Calculations on the (001) surface of Zr6Co2N in C2/m with r2SCAN yield a surface formation energy of 1.70 J/m². Calculations on orthorhombic Si2Se in #59 with optB86b-vdW yield a density of 3.40 g/cm³, an energy above the lowest-energy combination of other phases of 135 meV per atom and a DOS(EF) of 0.05 per eV per atom. With r2SCAN, we obtain for the (111) surface of KCa2LaF8 in P4/mmm an ionisation energy of 8.05 eV. With Meep, on r2SCAN, we obtain for Na2CrO4 in Cmcm (gap: own, wavelength: 203, period: 106, width: 32, height: 158) a wire-grid polarisation extinction ratio for 203 nm light of 8.5 dB and a WGP transmittance at 203 nm of 54 %. Calculations on tetragonal NaAg4Ga2 in #136 with r2SCAN yield a modulus of rigidity (G) of 17 GPa and an E-modulus of 48 GPa. Calculations on cubic Fe2CrAl in #216 with r2SCAN yield a modulus of rigidity (G) of 64 GPa and an E-modulus of 166 GPa. With G0W0 from r2SCAN, we obtain for Ba2HfS4 in I4/mmm (start: r²SCAN) a lowest direct Eg^QP (G0W0 from r2SCAN) of 2.33 eV and a lowest direct bandgap relative to the fundamental bandgap (one-shot GW from r2SCAN) of 0.22 eV. Calculations on monoclinic CaV2O6 in #12 with HSE06 yield a highest principal lattice thermal conductivity at 300 K from the Peierls–Boltzmann equation with the HSE06 hybrid functional of 5.88 W/mK. Calculations on a (20-1)-oriented monoclinic PaCl5 surface in #15 with r2SCAN+rVV10 yield a surface formation energy of 0.13 J/m². With a Pourbaix diagram (r2SCAN+rVV10, with tabulated energies of ions and oxides), we obtain for tetragonal KBaAg2Te4 in #107 (pH: 7) an aqueous decomposition free energy ΔG_pbx at 1.23 V and pH 7 of 2.50 eV/atom, a fraction of non-O, non-H atoms dissolved or released as gas at pH 7 and 1.23 V of 100 % and a Pilling–Bedworth ratio for the O-containing solids formed at pH 7 and 1.23 V of 0.0. Calculations on monoclinic Na2CoGeO4 in #7 with r2SCAN+U yield a modulus of rigidity (G) of 27 GPa and an E-modulus of 73 GPa. With r2SCAN, we obtain for monoclinic RuAsTe in #14 an E_f of -0.47 eV/atom. Calculations on hexagonal Sc3Al in #194 with r2SCAN yield a site magnetic moment (max.) of 0.38 μ_B, a volume magnetization μ0M of 0.22 T, a modulus of the electron spin polarization P(EF) of 51 % and an energetic preference for ferromagnetism over the lowest-lying alternative ordering of 7 meV per magnetic atom. With DD-r2SCANH with spin-orbit coupling, we obtain for orthorhombic InVO4 in #63 a DD-r2SCANH minimum direct gap minus fundamental gap of 0.00 eV. Calculations on tetragonal MgFeCrO4 in #91 (temperature: 300) with r2SCAN+U (remark: without scattering by spins) yield a phonon thermal conductivity κph in the direction where it is highest, from the Boltzmann equation with r2SCAN+U at 300 K of 35.45 W/mK, an average κL at 300 K without isotope scattering (r2SCAN+U, phonon BTE) of 34.58 W/mK, a κph,a (300 K, r2SCAN+U BTE) of 33.50 W/mK, a lattice thermal conductivity along the b axis at 300 K (BTE, r2SCAN+U) of 33.50 W/mK and a r²SCAN+U Boltzmann transport lattice thermal conductivity κ_lat along [001] at 300 K of 35.45 W/mK. Calculations on Y3As2Se in Immm with r2SCAN, from the Fermi surface yield a mean plasma energy ħω_p of 4.19 eV. Calculations on monoclinic ZnWO4 in #13 with HSE06 yield a calculated lowest direct bandgap of 4.44 eV. With r2SCAN, we obtain for Cu7Ag in Fm-3m a r2SCAN electron-phonon resistivity at 300 K in the lowest-resistivity direction, including any SOC correction of 2.19 μΩ·cm. With PBEsol, we obtain for rhombohedral Ti3N2 in #167 a modulus of rigidity (G) of 148 GPa and an E-modulus of 370 GPa. With r2SCAN, we obtain for a (01-12)-oriented rhombohedral PbTiS2 surface in #166 a surface formation energy of 0.41 J/m². With r2SCAN+rVV10, we obtain for Hg3GeI2 in Cmce a net spin moment of 0.00 μB per atom. With r2SCAN+rVV10, we obtain for a (100)-oriented tetragonal BaAl2Te4 surface in #125 a surface formation energy of 0.32 J/m². With Boltzmann equation in r2SCAN+U, we obtain for NiV2O6 in C2/m a κC/(κP + κC) at T = 300 K (r2SCAN+U phonon BTE) of 10.00 % and a mean relative phonon linewidth at 300 K (BTE, r2SCAN+U) of 3.60 %. With r2SCAN+rVV10, we obtain for rock-salt BaSe a B0 of 41 GPa. Experimentally, it has a bulk modulus of 41.5 GPa. With HSE06, we obtain for rhombohedral V3MoO6 in #146 (remark: without spin-orbit coupling) a smallest vertical energy difference, up to 5 eV, between the electron band and the next band near the conduction band edge in HSE06 of 0.64 eV. With r2SCAN+rVV10, we obtain for tetragonal Cd2ZnTe2Se in #119 a density of 5.70 g/cm³, an energy above the lowest-energy combination of other phases of 41 meV per atom and a cohesive energy (E_coh) of 2.59 eV/atom. Calculations on triclinic Ca4Ge4O11 in #1 with r2SCAN+rVV10 yield an average volume per atom of 11.2 Å³/atom. With r2SCAN, we obtain for BaCu2Ge in R-3m an E_f of -0.29 eV/atom. With r2SCAN0, we obtain for LuZnGaO4 in R3m an average volume per atom of 11.8 Å³/atom. Calculations on forsterite (Mg2SiO4) with r2SCAN yield a degree of cancellation of the positive thermal expansivity contribution by negative-γ phonon modes at T = 300 K (r2SCAN meta-GGA) of 0.00 %, a fully quasi-harmonic mean linear thermal expansivity at T = 300 K computed with r2SCAN of 9.4 10⁻⁶/K and a mean linear CTE (300–1000 K) mismatch with 5 × 10⁻⁶/K (r2SCAN) of 6.05 10⁻⁶/K. Experimentally, it has a linear thermal expansion coefficient of 11 10⁻⁶/K (olivine, 293 to 1773 K). With r2SCAN, we obtain for monoclinic Ag2HgGeS4 in #7 a λ (r2SCAN, 0.1 holes/atom) of 0.59, a r2SCAN logarithmically averaged phonon energy ħω_log at a doping of 0.1 holes per atom of 7.5 meV, a r2SCAN superconducting transition temperature from anisotropic theory with 0.1 holes per atom of 1.7 K and a r2SCAN superconducting transition temperature at a doping of 0.1 holes per atom of 1.5 K. Calculations on orthorhombic LuInO3 in #73 with r2SCAN yield a B0 of 165 GPa.